Calculated properties

B1 lanthanum arsenide | rVV10 | volume per atom 30.3 A^3/atom; vs measured: volume = 28.72 Å³/atom (diffraction)